| Crystal | Symmetry | Case | lab value | Method | Remark | Result |
|---|---|---|---|---|---|---|
| GaPt8SbSc2 | R3m | at 12 GPa | - | GGA-PBEsol | - | volume change -6.098 % |
| ordered SnS0.5Se0.5 | P4/mmm | - | - | GGA-PBEsol | - | bulk modulus K 59 GPa |
| bcc Co | - | - | Co (Fm-3m): volume 11.13 Å³/atom (291 K, diffraction) | GGA-PBEsol | - | mean atomic volume 10.5 Å³/atom |
| NbSi4Ti2Zr | Pmmm | - | - | GGA-PBEsol | - | longest Nb–neighbour distance in the first coordination sphere 2.992 Å |
| O5SnW | Cc | - | - | r²SCAN | doubtful | average electron effective mass 1.41 mₑ |
| MgO3Zn2 | P3m1 | -1.5% biaxial strain in the (10-10) plane | - | MACE-MPA-0+D3(BJ) (machine-learned potential) | - | mean atomic volume 11.9 Å³/atom |
| YHfC2 | R-3m | - | - | GGA-PBEsol | - | ΔH_f -0.51 eV/atom |
| Sc2GaAlO6 | Cm | - | - | MACE-MPA-0 (machine-learned potential) | - | Voigt–Reuss–Hill shear modulus 63.93 GPa; Young's modulus E in the Hill approximation 164.4 GPa |